{"compound": "indium gallium aluminum phosphide (InGaAlP₃)", "space_group": "Cm", "method": "GGA-PBEsol", "V/N [Å³/atom]": 21.8}
{"compound": "Cd4Te3Se", "space_group": "P-43m", "system": "on the lattice of Hg4Te3Se", "method": "r2SCAN meta-GGA", "calculated band gap E_g [eV]": 0.98}
{"compound": "beta-indium monoselenide", "space_group": "P6₃/mmc", "system": "biaxially strained by -1.5% in the (0001) plane", "method": "PBE+D3", "harmonic average of the effective mass of holes over crystal directions [m_e]": 0.166, "E(ε) − E(0) [meV/atom]": 3.328, "mean in-plane stress (negative in compression) [GPa]": -1.198, "expt.": "unstrained InSe (gamma-rhombohedral, R3m): hole mass = 0.17 m_e (along c, quoted measured value from earlier work)"}
{"compound": "intermetallic Ni₃Cd₂Ga", "space_group": "P4/mmm", "method": "MACE-MPA-0 (machine-learned potential)", "lowest optical-branch frequency at the BZ center (negative for an imaginary mode) [cm^-1]": 79.21}
{"compound": "strontium aluminum vanadium oxide (Sr₂AlVO₆)", "space_group": "Fm3̄m", "method": "GGA-PBEsol", "V/N [Å³/atom]": 10.9}
{"compound": "Co6AgNi", "space_group": "P-6m2", "method": "DFT-LDA", "magnetization M [μB per atom]": 1.33}
{"compound": "rock-salt tantalum carbide", "method": "RPBE", "density of electronic states g(E) within roughly 0.2 eV on either side of the Fermi level [states/eV per atom]": 0.319, "Fermi velocity averaged over the Fermi surface [10⁵ m/s]": 9.540}
{"compound": "silica", "space_group": "P2₁3", "system": "uniaxial strain ∥ [110]: +2.4%", "method": "PET-OMat-S+D3(BJ) (machine-learned potential)", "remark": "doubtful", "V/N [Å³/atom]": 14.3, "expt.": "unstrained SiO2 (P213): volume = 15.29 Å³/atom (diffraction)"}
{"compound": "cadmium zinc telluride (Cd₇ZnTe₈)", "space_group": "P3m1", "method": "PET-OMat-S (machine-learned potential)", "E_f [eV atom⁻¹]": -0.45}
{"compound": "tungsten molybdenum selenide (W₃MoSe₈)", "space_group": "Pmm2", "system": "biaxially strained by +1.5% in the (010) plane", "method": "PBE+D3(BJ)", "remark": "doubtful", "CBM effective mass [m_e]": 0.73}
{"compound": "Na₂PF", "space_group": "P3", "method": "GGA-PBEsol", "V/N [Å³/atom]": 18.6}
{"compound": "strontium tin lead oxide (Sr₆SnPbO₂)", "space_group": "Fm3̄m", "system": "cell parameters taken from Ca₆SnPbO₂", "method": "GGA-PBE", "polycrystalline longitudinal elastic wave velocity v_l [km s⁻¹]": 5.179, "S-wave velocity of the polycrystalline material [km s⁻¹]": 2.987, "θ_D from the mean sound velocity [K]": 347.2}
{"compound": "hafnium titanate", "space_group": "Pmc2₁", "system": "biaxially strained by -0.75% in the (100) plane", "method": "r2SCAN+D3(BJ)-ATM", "calculated E_g^dir [eV]": 3.500}
{"compound": "hafnium tantalum silicide (HfTa₃Si₄)", "space_group": "Pmma", "system": "at 1.5 gigapascals", "method": "DFT-LDA", "density of electronic states g(E) within roughly 0.4 eV on either side of the Fermi level [states/eV per atom]": 0.406}
{"compound": "potassium hafnium oxide (K₂Hf₂O₅)", "space_group": "Pnna", "method": "GGA-PBEsol", "a-axis length [Å]": 5.781, "b [Å]": 10.64, "lattice constant c [Å]": 8.652, "density [g/cm3]": 6.428, "average nearest-neighbor distance [Å]": 2.144, "shortest K–neighbor distance in the first coordination shell [Å]": 2.534}
{"compound": "Mo2SbS2", "space_group": "P21/m", "system": "-1% biaxial strain in the (001) plane", "method": "WC", "density of electronic states g(E) within roughly 0.2 eV on either side of the Fermi level [states/eV per atom]": 0.326}
{"compound": "tantalum tungsten oxide (TaWO₄)", "space_group": "P6̄m2", "method": "rev-vdW-DF2", "calculated band gap E_g [eV]": 0.00}
{"compound": "SnZrS₃Se", "space_group": "P3m1", "system": "biaxially strained by -0.75% in the (0001) plane", "method": "PET-MAD-S 1.6+D3(BJ) (machine-learned potential)", "E(ε) − E(0) [meV/atom]": 1.317, "mean in-plane stress (negative in compression) [GPa]": -1.177}
{"compound": "Ni₃RuGe₂Si₂", "space_group": "Pm", "method": "LDA (VWN)", "density of electronic states g(E) within roughly 0.2 eV on either side of the Fermi level [states/eV per atom]": 0.256}
{"compound": "SrPd2As2", "space_group": "P4/nmm", "method": "r2SCAN meta-GGA", "remark": "doubtful: it includes the strain energy of another functional's geometry", "E_f [eV atom⁻¹]": -0.84}
{"compound": "VMoS₂Se₂", "space_group": "P6̄m2", "method": "PBE+rVV10L", "magnetization M [μB per atom]": 0.11}
{"compound": "rhombohedral potassium niobate", "space_group": "R3m", "method": "GGA-PBE", "CBM effective mass [m_e]": 0.92}
{"compound": "ScAlO3", "space_group": "Pm-3m", "method": "MACE-MPA-0 (machine-learned potential)", "θ_D from the mean sound velocity [K]": 853.4}
{"compound": "germanium monosulfide", "system": "2D sheet, isotropic in-plane strain of +1.5%", "method": "PBE+D3(BJ)", "E(ε) − E(0) [meV/atom]": 3.648, "mean normal membrane stress (tension positive) [N/m]": 0.944}